| crystal | space group | system | expt. | method | result |
|---|---|---|---|---|---|
| orthorhombic Mo3Ge2Si4 | Fmmm | compare: mixture | - | LDA | volume in LDA 13.55 Å³ per atom; formation energy in LDA -0.453 eV per atom |
| trigonal Ti5Al3N3 | P3m1 | compare: mixture | - | LDA | volume in LDA 12.29 Å³ per atom; formation energy in LDA -1.387 eV per atom |
| Y6Nb3C8 | P-31m | compare: mixture | - | LDA | volume in LDA 14.27 Å³ per atom; formation energy in LDA -0.406 eV per atom; largest moment on an atom in LDA 0.00 μB |
| hexagonal Hf3TaMo4C8 | P63/mmc | compare: mixture | - | LDA | volume in LDA 10.65 Å³ per atom; formation energy in LDA -0.578 eV per atom |
| hexagonal Zr2MoAl3 | P63/mmc | compare: mixture | - | LDA | volume in LDA 17.16 Å³ per atom; formation energy in LDA -0.397 eV per atom; largest moment on an atom in LDA 0.00 μB |
| cubic La3Al | Pm-3m | compare: structure | - | LDA | volume in LDA 28.16 Å³ per atom; formation energy in LDA -0.199 eV per atom |
| Pb2MnO4 | P42/mbc | compare: mixture | Pb2MnO4 (P-421c): volume 14.98 Å³/atom (diffraction) | LDA | volume in LDA 14.55 Å³ per atom; formation energy in LDA -1.556 eV per atom; largest moment on an atom in LDA 2.28 μB |
| tetragonal Mn15FeV4N20 | P4/m | compare: mixture | - | LDA | volume in LDA 8.04 Å³ per atom; formation energy in LDA -0.584 eV per atom; largest moment on an atom in LDA 2.21 μB |
| triclinic Ca18Mg5PtO24 | P-1 | compare: mixture | - | LDA | volume in LDA 12.19 Å³ per atom; formation energy in LDA -3.076 eV per atom |
| monoclinic lithium metagermanate (Li2GeO3) | C2/c | compare: mixture | Li2GeO3 (Cmc21): volume 10.66 Å³/atom (diffraction) | LDA | volume in LDA 8.09 Å³ per atom; formation energy in LDA -2.281 eV per atom |
| TcTe7S4O27F | P1 | compare: mixture | - | LDA | volume in LDA 13.48 Å³ per atom; formation energy in LDA -1.433 eV per atom; largest moment on an atom in LDA 2.00 μB |
| CsCl-type PdAl | - | compare: structure | PdAl (phase not stated): formation enthalpy -180 kJ/mol | LDA | volume in LDA 13.72 Å³ per atom; formation energy in LDA -0.919 eV per atom |
| SrZn2 | Imma | compare: elements | volume 24.28 Å³/atom (diffraction) | LDA | volume in LDA 21.36 Å³ per atom; formation energy in LDA -0.238 eV per atom |
| monoclinic MgHf4Nb6Sn4C8 | P2/m | compare: mixture | - | LDA | volume in LDA 14.82 Å³ per atom; formation energy in LDA -0.667 eV per atom |
| Ti2BO | Cmcm | compare: mixture | - | LDA | volume in LDA 9.54 Å³ per atom; formation energy in LDA -1.928 eV per atom; largest moment on an atom in LDA 0.00 μB |
| orthorhombic Ta8CuAu3 | Pmmm | compare: mixture | - | LDA | volume in LDA 16.43 Å³ per atom; formation energy in LDA -0.100 eV per atom |
| UNi2P2 | I4/mmm | compare: structure | - | LDA | volume in LDA 13.22 Å³ per atom; formation energy in LDA -0.820 eV per atom; largest moment on an atom in LDA 0.79 μB |
| monoclinic Sc4V6C9 | Cm | compare: mixture | - | LDA | volume in LDA 10.10 Å³ per atom; formation energy in LDA -0.569 eV per atom |
| tetragonal Ta6W5Sn2 | P4/mmm | compare: mixture | - | LDA | volume in LDA 17.54 Å³ per atom; formation energy in LDA -0.072 eV per atom |
| hexagonal PtTe | P63/mmc | compare: structure | volume 19.93 Å³/atom (diffraction) | LDA | volume in LDA 21.01 Å³ per atom; formation energy in LDA -0.205 eV per atom |
| monoclinic Zn47Cr15Zr2N64 | Cm | compare: mixture | - | LDA | volume in LDA 10.96 Å³ per atom; formation energy in LDA -0.422 eV per atom |
| Sc2HfIr | Cmcm | compare: mixture | - | LDA | volume in LDA 19.48 Å³ per atom; formation energy in LDA -0.530 eV per atom |
| monoclinic Ir10Au22Be15 | P2/m | compare: mixture | - | LDA | volume in LDA 13.24 Å³ per atom; formation energy in LDA -0.317 eV per atom |
| Pa2Ni9P | Immm | compare: mixture | - | LDA | volume in LDA 12.51 Å³ per atom; formation energy in LDA -0.565 eV per atom |